DFT results

Pd2Ge0.238As0.762 (P-62m), random alloy; DFT-r2SCAN; average volume per atom 15.5 A^3/atom
Sr2V0.25Mn0.75O4 (I4/mmm), random alloy; r2SCAN+U; average volume per atom 13.1 A^3/atom
1T-zirconium(IV) telluride (P-3m1); r2SCAN+rVV10; average volume per atom 30.9 A^3/atom
Sc0.25Lu0.75VO4 (I4_1/amd), configurationally random alloy; DFT-r2SCAN; average volume per atom 12.5 A^3/atom
Na3NpI7 (Cm); r2SCAN+rVV10; average volume per atom 43.7 A^3/atom
SrSn2P2 (R-3m); r2SCAN+rVV10; average volume per atom 25.7 A^3/atom
HfSe1.519S0.481 (P-3m1), configurationally random alloy; r2SCAN+rVV10; average volume per atom 24.6 A^3/atom
Cu2ZnGeS3Se (I-42m), configurationally random alloy; DFT-r2SCAN; average volume per atom 19.3 A^3/atom
GaAs0.891P0.109 (F-43m), configurationally random alloy; DFT-r2SCAN; average volume per atom 22.5 A^3/atom
Mo0.048Pt0.952S2 (P-3m1), configurationally random alloy; r2SCAN+rVV10; average volume per atom 18.8 A^3/atom
Au0.75W0.25 (Im-3m), configurationally random alloy; DFT-r2SCAN (remark: The cell didn't keep the structure that is given, since its atoms lie 0.45 Å (rms) from their sites and it was strained by 13%, so its values are those of a distorted form); average volume per atom 17.1 A^3/atom
BaSr2FeO5 (Immm); DFT-r2SCAN; average volume per atom 14.8 A^3/atom
Y0.75Sb1.25S3 (Pnma), configurationally random alloy; r2SCAN+rVV10; average volume per atom 23.3 A^3/atom
TiSe0.125O1.875 (Pbca), configurationally random alloy; DFT-r2SCAN; average volume per atom 11.5 A^3/atom
Fe0.5W1.5B (I4/mcm), configurationally random alloy; DFT-r2SCAN (remark: The cell didn't keep the structure that is given, since the atoms of one kind of site moved 0.16 Å together, so its values are those of a distorted form); average volume per atom 11.6 A^3/atom
AuGaI2Br2 (P1); r2SCAN+rVV10; average volume per atom 35.3 A^3/atom
La6CN2 (C2/m); r2SCAN+rVV10; average volume per atom 26.4 A^3/atom
In6W0.75Te0.25O12 (R-3), random alloy; DFT-r2SCAN; average volume per atom 12.3 A^3/atom
W0.897Mo0.103S2 (R3m), configurationally random alloy; r2SCAN+rVV10; average volume per atom 18.1 A^3/atom
As0.125Ga1.875O3 (C2/m), configurationally random alloy; DFT-r2SCAN; average volume per atom 10.7 A^3/atom
Sc0.875Lu0.125VO4 (I4_1/amd), configurationally random alloy; DFT-r2SCAN; average volume per atom 11.8 A^3/atom
PtTe (R-3m); r2SCAN+rVV10; average volume per atom 22.9 A^3/atom; vs measured: volume = 22.65 Å³/atom (diffraction)
Sr2Ta2O7 (Cmcm); DFT-r2SCAN; average volume per atom 14.0 A^3/atom; vs measured: Sr2Ta2O7 (Cmc21): volume = 13.84 Å³/atom (diffraction)
Mg2VCl6 (C2/m); r2SCAN+U+rVV10; average volume per atom 22.0 A^3/atom
Mn3V(PO4)6 (R3); DFT-r2SCAN; average volume per atom 12.0 A^3/atom
Pb0.633Ag0.367Se (Fm-3m), random alloy; r2SCAN+rVV10; average volume per atom 25.4 A^3/atom
V0.75Nb0.25Al3 (I4/mmm), configurationally random alloy; DFT-r2SCAN; average volume per atom 14.8 A^3/atom
Pd2Si0.238As0.762 (P-62m), configurationally random alloy; DFT-r2SCAN; average volume per atom 15.3 A^3/atom
V0.25Ti0.75Al3 (I4/mmm), configurationally random alloy; DFT-r2SCAN; average volume per atom 15.3 A^3/atom
WNiP (P-62m); DFT-r2SCAN; average volume per atom 12.2 A^3/atom
Sr0.5Ca0.5Rh2Ge2 (I4/mmm), configurationally random alloy; DFT-r2SCAN; average volume per atom 18.4 A^3/atom
6H-perovskite Ba3LaIr2O9; DFT-r2SCAN; average volume per atom 15.4 A^3/atom